| Crystal | Space group | Case | Theory | Remark | Result | experiment |
|---|---|---|---|---|---|---|
| GaAl4N5 | R3m | neutral Al-on-Ga antisite, supercell size: 40 atoms | B3LYP | - | calculated widest DOS gap near the Fermi level EF 4.960 eV; calculated HOMO-LUMO gap 4.960 eV | - |
| tetragonal PtS | - | S-site N, substitution level 1/16 | rSCAN | - | calculated widest DOS gap near the Fermi level EF 0.667 eV; calculated HOMO-LUMO gap 0.000 eV | undoped PtS (P42/mmc): band gap = 0.64 eV (thermal gap) |
| hexagonal graphite (C) | - | substitutional Si dopant (site 1 of 2), substitution level 1/36 | rev-vdW-DF2 | doubtful: the k-points may have missed a band edge, or a crossing of bands | calculated widest DOS gap near the Fermi level EF 0.222 eV; calculated HOMO-LUMO gap 0.222 eV | undoped C (graphite, P63/mmc): band gap = 0.0 eV (0 K) |
| GaAlS3 | P-1 | neutral S-on-Al antisite, supercell size: 30 atoms | HSE06+D3(BJ) | doubtful | calculated widest DOS gap near the Fermi level EF 1.081 eV | - |
| SiO2 | Ima2 | neutral Si vacancy, 36-atom cell | r2SCAN+D3(BJ) | - | calculated widest DOS gap near the Fermi level EF 3.734 eV; calculated HOMO-LUMO gap 0.947 eV | undoped SiO2 (quartz, P3121): band gap = 9.0 eV (approximate) |
| BaB2S4 | Cc | neutral vacant B site (3-fold site), supercell size: 28 atoms | HSE06@PBE | - | calculated widest DOS gap near the Fermi level EF 1.423 eV; calculated HOMO-LUMO gap 1.287 eV; total magnetization of the cell 1 μB; max. atomic spin moment ms 0.273 μB | - |
| WSBr | F-43m | - | DFT-HSE06 | - | calculated widest DOS gap near the Fermi level EF 1.894 eV; calculated HOMO-LUMO gap 1.894 eV | - |
| Sn2SSe3 | P3m1 | neutral Se vacancy (site 1 of 3), 24-atom cell | PBE0@PBE | - | calculated widest DOS gap near the Fermi level EF 1.297 eV; calculated HOMO-LUMO gap 1.297 eV | - |
| TiSn3S7Se | Cm | neutral Se-on-Sn antisite (next to 6 S), supercell size: 24 atoms | PBEsol0 | - | calculated widest DOS gap near the Fermi level EF 1.832 eV; calculated HOMO-LUMO gap 1.832 eV | - |
| PbSnS2 | Amm2 | - | DFT (LDA) | - | calculated widest DOS gap near the Fermi level EF 0.312 eV; calculated HOMO-LUMO gap 0.312 eV | PbSnS2 (Pnma): optical gap = 1.05 eV |
| MgZnO2 | R-3m | - | mBJ | - | calculated widest DOS gap near the Fermi level EF 4.555 eV; calculated HOMO-LUMO gap 4.555 eV | Mg0.5Zn0.5O (alloy): band gap = 4.5 eV (film, metastable solid solution) |
| monoclinic ZrO2 | - | Zr-site Nb, substitution level 1/8 | HSE06@PBE | - | calculated widest DOS gap near the Fermi level EF 3.761 eV; calculated HOMO-LUMO gap 1.211 eV; total magnetization of the cell 1 μB; max. atomic spin moment ms 0.628 μB | undoped ZrO2 (P21/c): band gap = 5.5 eV |
| 2H-MoSe2 | P63/mmc | (0001) biaxial strain, ε∥ = +3.6% | DFT-PBEsol | - | calculated widest DOS gap near the Fermi level EF 0.667 eV; calculated HOMO-LUMO gap 0.667 eV | MoSe2 (P63/mmc): band gap = 1.1 eV (n-type) |
| HfSSe | P3m1 | - | TASK | - | calculated widest DOS gap near the Fermi level EF 1.349 eV; calculated HOMO-LUMO gap 1.349 eV | - |
| Mg3ZnO4 | Cm | Mg-site Al (site 1 of 3), biaxial ε∥ = -1.5% on (11-20), 16.7% Al | DFT-PBE | - | calculated widest DOS gap near the Fermi level EF 1.575 eV; calculated HOMO-LUMO gap 0.000 eV | - |
| θ-Al2O3 | - | Al-site Si (4-fold site), Si doping level: 25% | DFT-PBEsol | - | calculated widest DOS gap near the Fermi level EF 2.142 eV; calculated HOMO-LUMO gap 0.000 eV | undoped Al2O3 (θ, C2/m): band gap = 7.4 eV |